| compound | space group | case | functional | remark | workfunction [eV] | expt. |
|---|---|---|---|---|---|---|
| SnIn(10-10) surface | P6_3/mmc, #194 | 15.9 Å thick film | GGA-PBEsol | - | 4.1 | - |
| titanium monosilicide | - | (010)-oriented film, ~8 Å thick, outermost Ti replaced by Hf | GGA-PBEsol | - | 3.6 | - |
| CoNbTe2 | - | nickel at the cobalt position in a sheet, 1/8 substitution | GGA-PBEsol | - | 4.4 | - |
| ordered Ge0.5Si0.5C(11-20) surface | R3m, #160 | 4.7 Å thick film | GGA-PBEsol | - | 5.0 | - |
| GaAlSb2 | R3m | (11-20) surface, 6.5 Å film | DFT-LDA | - | 5.0 | - |
| MnP-type chromium arsenide(010) surface | - | 3.6 Å thick film | r²SCAN | - | 5.3 | - |
| ScCuAsCl | R3m, #160 | 2D sheet, 1-layer | optB88-vdW | doubtful | 3.9 | - |
| Ni2LaP2(100) surface | I4/mmm, #139 | 5.9 Å thick film | r²SCAN | - | 3.8 | - |
| TaAlTe4 | - | 2D sheet | GGA-PBE | doubtful | 4.6 | - |
| AuScGe(11-20) surface | P6_3mc, #186 | 6.5 Å thick film | GGA-PBEsol | - | 4.4 | - |
| FeMnB2 | - | (100)-oriented film, thickness: approx. 7 Å, indexing: ordered cell, substitution: V for outermost Fe | GGA-PBEsol | - | 4.4 | - |
| body-centered cubic strontium(110) surface | - | 9.9 Å thick film | DFT-LDA | - | 1.3 | Sr (Fm-3m): work function 2.59 eV (experimental value quoted from Michaelson's 1977 compilation) |
| ordered CoGa0.5Al0.5(110) surface | P4/mmm, #123 | 10.1 Å thick film | DFT-LDA | - | 5.1 | - |
| TiTaSi2 | - | (100)-oriented film, thickness: approx. 7 Å, indexing: ordered cell, substitution: Nb for outermost Ti | GGA-PBE | - | 4.1 | - |
| carbon | Fmmm, #69 | 2D sheet, 4L | rVV10 | - | 4.4 | C (graphene monolayer, P63/mmc): work function 4.47 eV (monolayer, UPS) |
| InGaTe2 | - | Ge substituting for Ga in a sheet, 25% Ge | DFT-LDA | doubtful | 4.5 | - |
| Bi2Sn2Ni3(110) surface | C2/m, #12 | 7.7 Å thick film | GGA-PBEsol | - | 4.4 | - |
| hcp silver(10-10) surface | - | 7.4 Å thick film | GGA-PBEsol | - | 4.5 | Ag (phase not stated): work function 4.3 eV (in vacuum) |
| NiPtCoMn(110) surface | Pmm2, #25 | 8.5 Å thick film | DFT-LDA | - | 5.0 | - |
| C49 hafnium disilicide(100) surface | - | 7.3 Å thick film | GGA-PBEsol | - | 4.6 | HfSi2 (Cmcm): work function 4.51 eV (298 K) |
| SbGaSe2Te | R3m, #160 | 2D sheet, 3L | GGA-PBE | doubtful | 4.1 | - |
| NbHfC2(11-20) surface | P-6m2, #187 | 8.0 Å thick film | GGA-PBEsol | - | 3.8 | - |
| indium monosulfide(010) surface | Pnnm, #58 | 21.4 Å thick film | GGA-PBE | - | 4.4 | - |
| WHfO4(101) surface | P4/mmm, #123 | 8.6 Å thick film | GGA-PBEsol | - | 3.8 | - |